Simulation summary

With N12, we obtain for orthorhombic Ag2ScF5 in Immm (P = 1.5 GPa) a computed smallest direct gap of 2.062 eV. Calculations on monoclinic indium oxide in C2/m with HSE yield a computed smallest direct gap of 2.204 eV. Measurements on In2O3 (Ia-3) find an optical gap of 3.7 eV (roughly, the onset of strong absorption, above a weak onset, at an unstated temperature). Calculations on orthorhombic GaAlPSb in I2_12_12_1 with HLE17 yield a computed smallest direct gap of 1.030 eV. With r²SCAN, we obtain for rhombohedral LiSc2TaO6 in R3 (biaxially strained by +1.5% in the (0001) plane) a computed smallest direct gap of 4.733 eV. Calculations on orthorhombic TaSbV2O10 in Amm2 with evGW0@r²SCAN yield a computed smallest direct gap of 3.976 eV. Calculations on trigonal ordered AlP0.5As0.5 in P3m1 (biaxially strained by -1.2% in the (0001) plane) with r²SCANh yield a computed smallest direct gap of 3.178 eV, an energy relative to the unstrained cell of 3.723 meV/atom and a mean in-plane stress, positive in tension of -2.423 GPa. Calculations on AgSbS in C2/m with HSE yield a computed smallest direct gap of 0.678 eV. With GGA-PBEsol, we obtain for trigonal InGa5As6 in P31m a computed smallest direct gap of 0.188 eV. With HSE, we obtain for SiGe in P63mc a computed smallest direct gap of 1.389 eV. With HSE, we obtain for cubic NbOsSb in F-43m a computed smallest direct gap of 2.297 eV, a hole mass (harmonic mean over directions) of 0.488 m_e, a shear modulus (Hill average) of 87.18 GPa, a Young's modulus (Hill average) of 229.6 GPa, an elastic constant C11 of 324.1 GPa and an elastic constant C12 of 151.4 GPa. With CAM-B3LYP, we obtain for monoclinic Na4H2O2BrCl in Pm a computed smallest direct gap of 7.750 eV. Calculations on AlHCl in I4/mmm with DD-r²SCANH yield a computed smallest direct gap of 4.204 eV.